Simulation summary

crystal; symmetry; case; expt.; theory; volume per atom [Å³/atom]
ZrMo₂SnSe₈; P2/m; under 1 GPa; -; rev-vdW-DF2; 22.3
MgSc₂O; R3̄m; -; -; HSE12; 17.1
Co₂Pd₃Ni₂; R3m; -; -; GGA-PBEsol; 12.4
V10Ru; C2/m; -2% biaxial strain in the (001) plane; -; GGA-PBEsol; 12.8
Sr₃Ga₂Se₆; I4/mmm; -; -; TM; 27.0
tetragonal scheelite bismuth vanadate; -; (001) in-plane biaxial strain of +0.8%; unstrained BiVO4 (Pbcn): volume = 13.44 Å³/atom (diffraction); HSE; 12.7
Cs2Na3Br5; C2/m; -; -; GGA-PBEsol; 34.1
Pb₄Hg₄S₇Se; P3m1; -; -; MACE-MPA-0 (machine-learned potential); 32.1
HfZrTaO6; I4mm; -; -; MACE-MPA-0 (machine-learned potential); 10.9
La₂CoLiC; P4/mmm; -; -; HSE; 20.8
Cu₂Si₂PBi₃; C2; -; -; r²SCAN; 25.1
In₄SeS; P3̄m1; -; -; r2SCAN+rVV10; 25.6
MoWPt4Si6; Pm; -2% biaxial strain in the (001) plane; -; GGA-PBEsol; 14.2
L10 CoNi; -; Cmmm starting structure; -; MEAM (force field); 11.0
SnGe2Si13; P-42m; -; -; GGA-PBEsol; 21.1
Zr3PtNiAgAl3; P-6; -; -; MACE-MPA-0 (machine-learned potential); 17.6
C₁₄H₄S₁₂; P1̄; -; volume = 15.67 Å³/atom (292 K, diffraction); rVV10; 15.2
silicon disulfide (SiS₂); I4/mcm; -; SiS2 (I-42d): volume = 21.34 Å³/atom (diffraction); SCAN+rVV10; 25.9
Sn5SSe3Te; I4mm; at 1 GPa; -; r²SCAN; 27.6
ScTaCoSi₂; C2/m; under 4 GPa; -; SevenNet-l3i5 (machine-learned potential); 14.7
YHCl₂; P6₃/mmc; +0.5% uniaxial strain parallel to [11̄00]; -; PET-MAD-S 1.6+D3(BJ) (machine-learned potential); 19.8
Nb₃SnC; Cmcm; -; -; GGA-PBEsol; 15.9
MgTaRh₂; Fm3̄m; -; -; HSE; 15.1
Ru₃Ni₂Al₅; P2/m; -; -; r²SCAN; 12.7
BaAg₂Bi₄; Cmmm; -; -; r2SCAN+D3(BJ); 30.0
MoPt2Te6; C2/m; -; -; r2SCAN+rVV10; 26.3
ZnSnCl₆; R3̄; (0001) in-plane biaxial strain of -1.5%; -; r²SCAN; 22.6
FeIr₃; Pm3̄m; +0.8% uniaxial strain parallel to [001]; -; BEEF-vdW; 14.1
MgIn2O4; Cmce; -; -; r²SCAN; 12.2
Sc₂Ni₉Ga; P4/mmm; (001) in-plane biaxial strain of -1.2%; -; MACE-MPA-0 (machine-learned potential); 12.2
SnPt₄S₁₀; C2/m; under 3 GPa; -; rev-vdW-DF2; 18.0
MgHg2Zn3Te6; Pmm2; at 1 GPa; -; HSE; 31.1